{"formula": "tetragonal NiRuSi2", "sg": "P4mm", "xc": "DFT-PBEsol", "unscreened plasma frequency along c [eV]": 3.802, "product of resistivity and electron mean free path, averaged over directions [10⁻¹⁶ Ω m²]": 18.33, "ρλ figure of merit for basal-plane transport [10⁻¹⁶ Ω m²]": 21.33, "ρ × λ parallel to the c axis [10⁻¹⁶ Ω m²]": 14.30, "ν_VRH": 0.322}
{"formula": "MgZnO2", "sg": "P-3m1", "case": "+0.5% uniaxial strain along [0001]", "measured": "MgZnO2 (alloy, P63mc): band gap 4.5 eV (film)", "xc": "DFT-HSE06", "calculated minimum direct band gap [eV]": 3.693}
{"formula": "tetragonal ordered AlP0.4Sb0.6", "sg": "I-4m2", "xc": "optB86b-vdW", "hole effective mass (harmonic mean over directions) [m_e]": 0.230}
{"formula": "Ba2SbZnN", "sg": "P4/mmm", "xc": "optB88-vdW", "remark": "without LO-TO splitting", "maximum zone-center phonon frequency (no LO-TO splitting) [cm-1]": 264}
{"formula": "trigonal CuCoHf2Ge2", "sg": "P3m1", "xc": "DFT-r2SCAN", "formation energy [eV/atom]": -0.58}
{"formula": "InGa2P2As", "sg": "I-4m2", "xc": "DFT-PBEsol", "average volume per atom [Å3/atom]": 22.6}
{"formula": "Pb2SnS3", "sg": "Immm", "case": "+1% biaxial strain in the (010) plane", "xc": "DFT-PBEsol", "average volume per atom [Å3/atom]": 25.4}
{"formula": "tetragonal BiMgBaF", "sg": "P4/nmm", "case": "(001) in-plane biaxial strain of +2%, no out-of-plane cell relaxation", "xc": "DFT-PBEsol", "remark": "without LO-TO splitting", "maximum zone-center phonon frequency (no LO-TO splitting) [cm-1]": 256}
{"formula": "tetragonal Ga3CuP2Se2", "sg": "P-4m2", "xc": "MACE-MPA-0 (machine-learned potential)", "remark": "without LO-TO splitting", "maximum zone-center phonon frequency (no LO-TO splitting) [cm-1]": 338}
{"formula": "rhombohedral Cu3HfSeS3", "sg": "R3m", "xc": "DFT-r2SCAN", "mean density of states in a window of roughly ±0.4 eV centred on EF [states/eV per atom]": 0.712, "highest Gamma-point phonon wavenumber of the calculated cell [cm-1]": 381.5, "mixing enthalpy with respect to P-43m HfCu3S4 and P-43m HfCu3Se4 [meV/atom]": -3.534}
{"formula": "orthorhombic Ni4Sr2SiGe3", "sg": "Amm2", "xc": "DFT-r2SCAN", "calculated VBM–CBM gap [eV]": 0.00}
{"formula": "In3GaSe2S2", "sg": "R3m", "xc": "rev-vdW-DF2", "calculated VBM–CBM gap [eV]": 0.47}